{"formula": "Sc₂La₂BaO₇", "sg": "P4₂/mnm", "xc": "DFT-r2SCAN", "heat of formation [eV per atom]": -3.69}
{"formula": "Cu2B2Se3S", "sg": "C2", "xc": "DFT-r2SCAN", "largest squared coupling factor of the longitudinal thickness mode [%]": 0.1, "maximum longitudinal piezoelectric coefficient d33 [pC/N]": 1.0, "largest e33 over all crystal orientations [C m⁻²]": 0.16, "maximum effective transverse piezoelectric coefficient e31,f [C m⁻²]": 0.25, "maximum longitudinal piezoelectric voltage coefficient [mV m/N]": 11.6, "max. harvester FoM e31,f²/ε [GPa]": 0.7}
{"formula": "BiTeSe", "sg": "C2/m", "xc": "HSE06, intrinsic part, bands filled at 300 K", "spin-Hall conductivity (SHC) at the HSE06 level [ħ/e S/cm]": -12, "HSE06 spin Hall conductivity with spin polarization parallel to the spin current [ħ/e S/cm]": 46}
{"formula": "ErCu2Ga2", "sg": "I4/mmm", "xc": "DFT-r2SCAN", "redness minus yellowness (a* − b*)": -17.3}
{"formula": "CuPt₄Fe₃", "sg": "P4/mmm", "xc": "DFT-r2SCAN", "compression modulus [GPa]": 218}
{"formula": "Sr4SnN4", "sg": "P21/c", "xc": "DFT-r2SCAN", "heat of formation [eV per atom]": -0.70}
{"formula": "BiLaSe", "sg": "P4/nmm", "xc": "Boltzmann equation in r²SCAN", "proportion of κL due to wave-like phonon tunnelling at 300 K (Boltzmann equation, r2SCAN) [%]": 2.16, "mean fractional phonon linewidth at T = 300 K from r²SCAN Boltzmann transport calculations [%]": 1.43}
{"formula": "Cu₂GeTe₂S", "sg": "Cc", "xc": "r²SCAN+rVV10", "density [g/cm3]": 5.76, "energy relative to competing phases [meV/atom]": 69, "E_coh per atom [eV per atom]": 3.55, "electronic density of states at the Fermi level N(EF) [per eV per atom]": 0.09}
{"formula": "double perovskite EuSr₂SbO₆", "xc": "DFT-r2SCAN", "heat of formation [eV per atom]": -2.74}
{"formula": "strontium yttrium tantalate", "sg": "Fm3̄m", "xc": "DFT-HSE06", "calculated band gap [eV]": 5.05, "experiment": "Sr2YTaO6 (P21/c): optical gap = 4.7 eV (at room temperature, from the onset of optical absorption)"}
{"formula": "Cd₂AgTlSe₄", "sg": "Cm", "xc": "DFT-r2SCAN", "total magnetic moment per atom [μB/atom]": 0.00}
{"formula": "TiSc₂GeN₂", "sg": "P6₃/mmc", "xc": "DFT-r2SCAN", "shear modulus μ [GPa]": 113, "E [GPa]": 275}